Calculated properties

Crystal  Symmetry  System  Method  Remark  Result  expt.
CrNiS4Ti  #8  -  r2SCANh  -  ΔEf -1.19 eV/atom  -
barium aluminum oxide (BaAl2O4)  #182  -  r2SCAN  -  ΔEf -3.34 eV/atom  BaAl2O4 (P63): formation enthalpy -557.88 kcal/mol (298 K)
OsGe  P213  (210) surface  r2SCAN  -  specific surface energy 1.88 J/m2  -
Cs3F7Si  #127  -  r2SCAN  -  density ρ 4.42 g cm⁻³; E_hull (compound itself excluded from the hull) -6 meV per atom; cohesive energy 4.50 eV/atom  -
MgO8V3  #1  -  r2SCAN  -  net magnetic moment μ 0.08 μB per atom  -
Bi2SiTh3  #164  -  r2SCAN  -  net magnetic moment μ 0.00 μB per atom  -
Al2C2TaTi3  #156  -  r2SCAN  -  cell volume per atom 13.9 A^3/atom  -
CoAl2O4  Fd-3m  -  r2SCAN  not an altermagnet  degree of spin polarisation of a current flowing in the best direction 0.00 %; max. AM spin splitting 0.00 eV; avg. altermagnetic splitting ΔE_avg 0.000 eV  -
Ruddlesden-Popper Al2O7Sm2Sr  -  -  r2SCAN  -  density ρ 6.71 g cm⁻³; E_hull (compound itself excluded from the hull) -19 meV per atom  -
Ca3P14  #14  temperature: 300, phases: crystal  r2SCAN  -  AIMD crystal volume at 300 K 23.15 A^3/atom  -
NaCuS2  Pnnm  -  r2SCAN  -  rigidity modulus 17 GPa; modulus of elasticity 45 GPa  -
thorium titanate (ThTi2O6)  #162  -  r2SCAN  -  ΔEf -3.60 eV/atom  ThTi2O6 (C2/m): formation enthalpy -3097 kJ/mol (298 K, oxide melt drop solution calorimetry)
Ag3CsSe2  #12  -  the RPA on the volume (on r2SCAN's orbitals)  -  V0 (RPA) 25.65 A^3/atom  volume 26.02 Å³/atom (diffraction)
Al2SSi(102)  #122  -  r2SCAN+rVV10  -  specific surface energy 1.00 J/m2  -
BBaCuGdO5(111)  #100  -  r2SCAN  may be polar  specific surface energy 1.15 J/m2  -
CoFe6Ge  #166  -  r2SCAN with spin-orbit coupling in second variation  -  orbital magnetic moment of the most magnetic atom (r2SCAN) 0.058 μB  -